DFT results

Within DFT-r2SCAN, HfTi2VO8 (Pm, No. 6) (+2.4% [100] uniaxial strain, lateral dimensions fixed) is found to have a calculated energy gap of 0.81 eV. Within PBE+D3(BJ), Bi2Sb2As3Br3 (Cm) is found to have a calculated energy gap of 0.00 eV. GaBAs2 (P-4m2) was studied in GW (G0W0 from PBE), where its calculated energy gap equals 0.98 eV. Within DFT-HSE06, an ultrathin sheet of Sb2Se3 (biaxial strain ε∥ = -1%) is found to have a calculated energy gap of 1.26 eV. As measured, BaTiO3 (perovskite) has a band gap of 3.2 eV (approximate, undoped). orthorhombic perovskite BaTiO3 (+3% [010] uniaxial strain, lateral dimensions fixed) was studied in DFT-PBE, where its calculated energy gap equals 2.46 eV. Experiment gives MgTe (zincblende, F-43m) a band gap of 3.4 eV (direct, low temperature). MgTe (P6_3mc, No. 186) was studied in DFT-PBEsol, where its calculated energy gap equals 2.36 eV. Within DFT-PBE, PtNi3GeSi (P3m1, No. 156) is found to have a calculated energy gap of 0.00 eV. Within HSE06@PBE, Na4MoWO8 (F-43m, No. 216) (under uniaxial strain of -1.2% in the [110] direction) is found to have a calculated energy gap of 6.37 eV. Cd4S3Se (Pm, No. 6) was studied in DFT-PBE, where its calculated energy gap equals 1.03 eV. Within DFT-PBEsol, In2CrO6 (P-31m, No. 162) is found to have a calculated energy gap of 0.46 eV. Within DFT (LDA), SnReS2Se2 (Cm) is found to have a calculated energy gap of 0.00 eV. MgZnSe2 (P3m1, No. 156) (under uniaxial strain of -0.5% in the [1-100] direction) was studied in DFT-PBE, where its calculated energy gap equals 1.54 eV. Within DFT-PBE, MgZrO3 (Cm, No. 8) is found to have a calculated energy gap of 3.03 eV. As measured, unstrained Ag3Sb (phase not stated) has a band gap of 0 eV (metallic, no gap). dyscrasite (Ag3Sb) (Pmm2, No. 25) ((001) plane strained biaxially by +0.5%) was studied in DFT-PBEsol, where its calculated energy gap equals 0.00 eV. Within PBE0@PBE, GaAsP2Se6 (P2_1, No. 4) is found to have a calculated energy gap of 1.62 eV. SnCaHf2O6 (Amm2, No. 38) (in the SnSrHf2O6 lattice) was studied in DFT-PBE, where its calculated energy gap equals 3.29 eV. Within HSE03, SnGe (P3m1, No. 156) ((0001) plane strained biaxially by -2%) is found to have a calculated energy gap of 0.00 eV. In the lab, Si0.5Ge0.5 (alloy, amorphous) shows an optical gap of 1.43 eV (film, hydrogenated a-Si,Ge:H, about 50 at.% Ge, magnetron sputtered, Tauc plot). zinc blende SiGe ((001) plane strained biaxially by -0.5%) was studied in GW (G0W0 from LDA), where its calculated energy gap equals 0.92 eV. Within HSE06@PBE, SnGe3SSe3 (Pm, No. 6) (+3% [001] uniaxial strain, lateral dimensions fixed) is found to have a calculated energy gap of 0.98 eV. Measurements on unstrained GaAs (phase not stated) find a band gap of 1.42 eV (298 K, direct, intrinsic). Within PBE0, GaAs (Pa-3) (on the lattice of InAs) (remark: doubtful: the k-mesh, or the interpolation on it, may be too coarse) is found to have a calculated energy gap of 0.67 eV. Within GFN1-xTB (tight binding), Si2CGe (P3m1, No. 156) ((0001) plane strained biaxially by +1.5%) is found to have a calculated energy gap of 0.00 eV. Within B3LYP, SrSc2HfO6 (Imm2) (at 16 GPa) is found to have a calculated energy gap of 5.98 eV. In2HfSiO7 (Cm) was studied in DFT (LDA), where its calculated energy gap equals 2.67 eV. Sn2Ge2Se3Te (P4/mmm) was studied in DFT-r2SCAN, where its calculated energy gap equals 0.00 eV. In the lab, unstrained BAs (zincblende, F-43m) shows a band gap of 1.82 eV. Within GW (G0W0 from PBE), cubic BAs ((001) plane strained biaxially by -1.6%) is found to have a calculated energy gap of 1.67 eV. Within WC, a sheet of HfSn2S4Se2 (+2.4% biaxial strain in its plane) is found to have a calculated energy gap of 0.68 eV. Within DFT (LDA), Co5Cu3 (Fmm2, No. 42) ((010) plane strained biaxially by -1.5%) is found to have a calculated energy gap of 0.00 eV. Fe4GeSi3 (R3, No. 146) ((0001) plane strained biaxially by +1%) was studied in DFT-PBE, where its calculated energy gap equals 0.00 eV. Within DFT-r2SCAN, SrCaTi2O6 (I-42m, No. 121) is found to have a calculated energy gap of 2.62 eV. Within DFT-r2SCAN, HfTiV2S8 (Cmm2) is found to have a calculated energy gap of 0.00 eV. As measured, unstrained BN (P-6m2) has an optical gap of 6.04 eV (deep-UV cryogenic micro-photoluminescence of the exciton). Within rev-vdW-DF2, BN (P-6m2) (+1% uniaxial strain along [11-20]) is found to have a calculated energy gap of 4.26 eV. Within DFT-PBE, Ru5Rh (Pmm2, No. 25) (under uniaxial strain of +3% in the [100] direction) is found to have a calculated energy gap of 0.00 eV.